DFT results

formula & symmetry & theory & calculated electronic band gap [eV] & experiment \\
\hline
ScTi$_3$N$_3$ (scandium titanium nitride) & No. 221 & r²SCAN & 0.00 & - \\
Li4Be2P2S & P-3m1 & HSE06+D3 & 1.86 & - \\
ZnSb$_2$ (zinc antimonide) & No. 15 & r²SCAN & 0.00 & - \\
Zn$_3$BeS$_4$ (zinc beryllium sulfide) & No. 31 & HSE & 4.04 & - \\
SnTe (tin telluride) & No. 198 & HSE & 1.31 & SnTe (rock salt): band gap = 0.18 eV (300 K, direct) \\
Hf4NbPtBi2 & I4/mcm & r²SCAN & 0.00 & - \\
MgZnSc$_3$SbS$_8$ & No. 160 & HSE & 1.06 & - \\
AgNbS$_2$ (silver niobium sulfide) & No. 160 & HSE & 0.33 & - \\
K$_4$Pt intermetallic & No. 63 & r2SCAN+rVV10 & 0.00 & - \\
Li2CuSb & P63/mmc & HSE & 0.00 & - \\
BeB2CN4 & I-42m & r²SCAN & 4.76 & - \\
La$_3$Ga$_3$Al$_2$SnO$_{14}$ & No. 150 & HSE & 5.54 & - \\
CsK2Sb & Fm-3m & HSE & 1.77 & band gap = 1.0 eV (cubic, p-type photocathode) \\
LuSbPo$_3$ & No. 62 & HSE & 0.69 & - \\
Ba$_5$In$_2$Se$_6$ (barium indium selenide) & No. 166 & HSE & 1.57 & - \\
Ca$_3$LaHfTaO$_9$ & No. 14 & r²SCAN & 4.06 & - \\
InIr$_2$S$_4$ (indium iridium sulfide) & No. 227 & r2SCAN+rVV10 & 0.00 & - \\
GaGeAsSe & No. 186 & HSE & 1.11 & - \\
AgBiS$_2$ (silver bismuth sulfide) & No. 15 & r²SCAN & 1.34 & AgBiS2 (phase not stated): optical gap = 0.9 eV (reflectivity) \\
Gd2Hf4O11 & Cm & HSE & 5.93 & - \\
Rh$_2$Sn$_3$S$_3$ (rhodium tin sulfide) & No. 148 & HSE & 1.00 & - \\
ZnSi$_3$P$_2$ & No. 36 & HSEsol & 1.11 & - \\
LiNbO2 & R3m & DD-r2SCANH with spin-orbit coupling & 2.49 & - \\
Ge2Si2BrCl & P-3m1 & HSE & 1.29 & - \\
Pd$_6$TeO$_8$ & No. 225 & HSE & 1.20 & - \\
Zn2AuInSn2Te8 & C2/m & HSE & 0.00 & - \\
LaAlTeO6 & P312 & HSE & 5.62 & - \\
beta-TeO$_2$ & No. 61 & HSE06+D3 & 3.34 & optical gap = 3.7 eV (optical absorption) \\
Ca$_2$CrRe$_2$O$_{12}$ (calcium chromium rhenium oxide) & No. 60 & r²SCAN & 3.32 & - \\
GeS$_2$ & No. 137 & TASK & 2.22 & GeS2 (amorphous): optical gap = 3.15 eV \\
beta-VO(PO$_4$) & - & r2SCAN+U & 2.10 & - \\
BiSb$_3$Te$_6$ & No. 166 & HSE & 0.52 & BiSb3Te6 (alloy, R-3m): band gap = 0.17 eV (FTIR absorption edge) \\